Simulation summary

compound  space group  system  method  remark  result  experiment
intermetallic Al2Cu  I4/mmm  -  PW91  -  density of states within about 0.2 eV of the Fermi level 0.361 states/eV per atom  -
vacancy-ordered double perovskite Rb2TeCl6  -  -  PBE  -  volume 32.6 Å³ per atom  volume = 29.77 Å³/atom (diffraction)
TaSiC2  P3m1  (0001) biaxial strain, ε = +0.5%  PBE  -  lattice constant a 3.243 Å; lattice constant c 16.43 Å; density 7.758 g/cm³; mean distance to the nearest neighbour 1.977 Å; shortest distance from Ta to its first shell of neighbours 2.030 Å; longest distance from Ta to its first shell of neighbours 2.168 Å  -
Nb3TaC2N2  Cm  +2% uniaxial strain parallel to [010]  PBE  -  density of states within about 0.2 eV of the Fermi level 0.421 states/eV per atom  -
Ga4N (gallium nitride)  Pm-3m  -  PBE  -  density of states within about 0.2 eV of the Fermi level 0.480 states/eV per atom  -
intermetallic NbTiIr4  F-43m  -  PBE  -  density of states within about 0.2 eV of the Fermi level 1.311 states/eV per atom  -
BaLi4Se2I2  P4/mmm  -  PBEsol  without LO-TO splitting  highest zone-center phonon frequency 377 cm⁻¹  -
Ga5AlP6 (gallium aluminum phosphide)  C222  under biaxial strain of +2.4% in the (001) plane, other dimensions fixed  PET-OMAD-S (machine-learned potential)  -  energy relative to the unstrained cell 12.21 meV/atom; mean in-plane stress, positive in tension 3.862 GPa  -
Pt3Zn3Sn2  Pm  -  BLYP  doubtful: it relaxed to a cell whose proportions differ from the given one's by over 8%  volume 19.3 Å³ per atom  -
intermetallic LiY3Pd2Zn2  R-3m  -  revPBE  -  volume 23.3 Å³ per atom  -
BaSrNb2O6 (barium strontium niobium oxide)  P4/mmm  at 10 GPa  PBEsol  -  volume 12.6 Å³ per atom  -
intermetallic FeCoPdNi  Pmmm  -3% uniaxial strain parallel to [010]  SevenNet-l3i5 (machine-learned potential)  -  volume 12.2 Å³ per atom  -
intermetallic YFe2  P63/mmc  (0001) biaxial strain, ε = +1.5%  PBEsol  -  lattice constant a 5.136 Å; lattice constant c 8.119 Å; density 7.184 g/cm³; mean distance to the nearest neighbour 2.645 Å; shortest distance from Y to its first shell of neighbours 2.938 Å; longest distance from Y to its first shell of neighbours 3.124 Å  -
GeSe  -  freestanding sheet, both in-plane lattice constants changed by +0.8%  PBE  -  mean electron effective mass 0.20 electron masses  -
delafossite ScCuO2  R-3m  at 6 GPa  PBEsol  -  volume 12.1 Å³ per atom  ScCuO2 (R-3m) at ambient pressure: volume = 12.75 Å³/atom (diffraction)
fluorite-type SnO2  Fm-3m  -  BLYP  -  density of states within about 0.2 eV of the Fermi level 0.049 states/eV per atom  -
Sn2SiGe3  P3m1  -  LDA  -  volume 24.9 Å³ per atom  -
L12-ordered PtFe3  -  -  PBE  -  net magnetic moment 2.13 μB per atom  saturation moment per atom = 2.2 μB (Cu3Au (L1_2) type, ordered, extrapolated to 0 K, magnetization)
intermetallic Fe2Co2PtNi  Amm2  under biaxial strain of +2% in the (001) plane, other dimensions fixed  PBE  doubtful  energy relative to the unstrained cell 11.16 meV/atom  -
GaSb3SeTe5  Imm2  -1% uniaxial strain parallel to [010]  PBEsol  -  lattice constant a 4.286 Å; lattice constant b 6.066 Å; lattice constant c 21.95 Å; density 6.703 g/cm³; mean distance to the nearest neighbour 3.000 Å; shortest distance from Ga to its first shell of neighbours 2.975 Å  -
In2Al4NSb5  P3m1  at 4.5 GPa  PBEsol  -  volume 25.6 Å³ per atom  -
CuP2SbSe6  P-31c  under biaxial strain of +1.6% in the (11-20) plane, other dimensions fixed  GLLB-SC  -  mean electron effective mass 0.23 electron masses  -
intermetallic AuAg9In2  Cmmm  (001) biaxial strain, ε = -1.2%  PET-OMAD-S (machine-learned potential)  -  volume 17.2 Å³ per atom  -
Ge3Si3N8  Imm2  +3% biaxial strain in the (001) plane  PET-OMat-S+D3(BJ) (machine-learned potential)  -  energy relative to the unstrained cell 24.02 meV/atom; mean in-plane stress, positive in tension 13.11 GPa  -
intermetallic Fe3Ni2  P4/mmm  (001) biaxial strain, ε = -2%  PET-OMat-S (machine-learned potential)  -  volume 11.1 Å³ per atom  -
intermetallic Co3Ag3Sn2  Pmm2  (100) biaxial strain, ε = +1%  PBE  -  theoretical band gap 0.00 eV  -
MoWS2Se2  P-6m2  +1% uniaxial strain parallel to [1-100]  CHGNet 0.3.0+D3(BJ) (machine-learned potential)  -  volume 18.7 Å³ per atom  -
Ta4ReS10 (tantalum rhenium sulfide)  -  freestanding sheet  PBE  -  work function 5.69 eV  -
Li3N (lithium nitride)  P6/mmm  -0.5% uniaxial strain parallel to [0001]  PBEsol  -  static dielectric constant 11.1  unstrained Li3N (P6/mmm): static permittivity = 10.5 (in the basal plane, infrared reflectivity)
Mg3CdO4 (magnesium cadmium oxide)  Pm-3m  at 6 GPa  PBEsol  -  lattice constant a 4.343 Å; density 5.053 g/cm³; mean distance to the nearest neighbour 2.172 Å; shortest distance from Mg to its first shell of neighbours 2.172 Å; longest distance from Mg to its first shell of neighbours 2.172 Å; change in volume -3.526 %  -
intermetallic AuCu2  Fm-3m  -  PBEsol  -  density 10.99 g/cm³; mean distance to the nearest neighbour 2.514 Å; lattice constant a 5.807 Å; mean distance from the Cu site to its 4 nearest neighbours 2.514 Å  -
intermetallic Ti3Al5  Pmmm  +1% uniaxial strain parallel to [100]  r2SCAN  -  density of states within about 0.2 eV of the Fermi level 0.533 states/eV per atom  -